Calculations on Hf1 N5 Ta1 Ti3 (Imm2) with DFT (r2SCAN) yield a computed electronic band gap of 0.00 eV.
Calculations on ZnIn3AsSe4 (P1) with r2SCAN+rVV10 yield a computed electronic band gap of 1.25 eV.
Calculations on Ca2 Cd1 Hg1 S4 (R-3m) with hybrid DFT (HSE06) yield a computed electronic band gap of 2.68 eV.
Calculations on Li2BeSiS4 (P-42c) with hybrid DFT (HSE06) yield a computed electronic band gap of 3.56 eV.
With hybrid DFT (HSE06), we obtain for Ba1 Ge3 O17 Si2 Y4 (P2_1/m) a computed electronic band gap of 5.97 eV.
Calculations on B3 Rh2 Sr1 (I4/mmm) with DFT (PBEsol) yield a computed electronic band gap of 0.00 eV.
In experiments on NaSnP (P63mc), the optical gap is 0.95 eV (from a Tauc plot for an indirect gap, at an unstated temperature, by diffuse reflectance). With hybrid DFT (HSE06), we obtain for NaSnP (P63mc) a computed electronic band gap of 1.06 eV.
In the lab, WSeS (R3m) shows an optical gap of 1.77 eV (film, 1 layer, 295 K, micro-photoluminescence peak). With HSE06+D3, we obtain for WSeS (R3m) a computed electronic band gap of 1.23 eV.